Simulation summary

Task: estimate the Stillinger-Weber (force field) result for wurtzite ZnS (P63mc) (+3% biaxial strain in the (0001) plane).
Answer: mean atomic volume 20.3 Å³/atom
Experimentally, unstrained ZnS (P63mc) has a volume of 19.81 Å³/atom (diffraction).

Q: What does LAK give for CuAu-ordered In0.5Ga0.5P (P-4m2) (biaxially strained by +3% in the (001) plane)?
A: The mean atomic volume is 24.4 Å³/atom.